First-principles data

| Crystal | Symmetry | System | measured | Functional | Remark | Result |
|---|---|---|---|---|---|---|
| cobalt distannide | - | (100) film, ~13 Å thick, outermost Sn replaced by Ge | - | r2SCAN | - | electronic DOS in a window of about ±0.2 eV centered on the Fermi energy 0.588 states/eV per atom |
| (100) tetragonal TiAuAl surface | I4mm | 8.8 Å thin film | - | r²SCAN+rVV10 | - | electronic DOS in a window of about ±0.2 eV centered on the Fermi energy 0.714 states/eV per atom |
| (100) monoclinic Pt$_3$Au$_2$Cu$_4$ surface | C2/m | 4.0 Å thin film | - | r2SCAN | - | electronic DOS in a window of about ±0.2 eV centered on the Fermi energy 0.539 states/eV per atom |
| (10$\bar{1}$0) hexagonal Ti$_6$SnSb$_2$ surface | P$\bar{6}$2m | 12.4 Å thin film | - | HSE06 | - | electronic DOS in a window of about ±0.2 eV centered on the Fermi energy 0.572 states/eV per atom |
| (10$\bar{1}$0) hexagonal NbCu$_2$ surface | P6$_3$/mmc | 12.5 Å thin film | - | BEEF-vdW | - | electronic DOS in a window of about ±0.2 eV centered on the Fermi energy 1.100 states/eV per atom |
| (110) tetragonal CaMgLa$_2$ surface | P4mm | 13.0 Å thin film | - | r2SCAN | - | electronic DOS in a window of about ±0.2 eV centered on the Fermi energy 1.207 states/eV per atom |
| (001) orthorhombic Ir$_5$Rh$_4$ surface | Immm | 5.7 Å thin film | - | PBEsol | - | electronic DOS in a window of about ±0.2 eV centered on the Fermi energy 1.455 states/eV per atom |
| (110) tetragonal LaPtAs surface | I4$_1$md | 4.5 Å thin film | - | HSE06 | - | electronic DOS in a window of about ±0.2 eV centered on the Fermi energy 0.271 states/eV per atom |
| (100) tetragonal W$_6$Mo surface | I4/mmm | 6.3 Å thin film | - | r2SCAN | doubtful: the cells may differ in a second way, such as a distortion that only some of them made, so their differences needn't come from the stated change | electronic DOS in a window of about ±0.2 eV centered on the Fermi energy 1.086 states/eV per atom |
| Ba2Ga3Si | P-6m2 | (11-20) surface, 6.5 Å film | - | BLYP | - | electronic DOS in a window of about ±0.2 eV centered on the Fermi energy 0.719 states/eV per atom |
| (101) tetragonal Ti$_2$Ag surface | I4/mmm | 11.3 Å thin film | - | HSE06 | - | electronic DOS in a window of about ±0.2 eV centered on the Fermi energy 0.511 states/eV per atom |
| fcc nickel | - | - | ordered moment 0.6 μB (for Ni, reduced to saturation at 0 K) | LDA | - | electronic DOS in a window of about ±0.2 eV centered on the Fermi energy 1.702 states/eV per atom; ⟨v$_F$⟩ 2.780 10⁵ m/s; spin polarisation near the Fermi level -79.41 %; largest atomic spin magnetic moment 0.622 μ_B |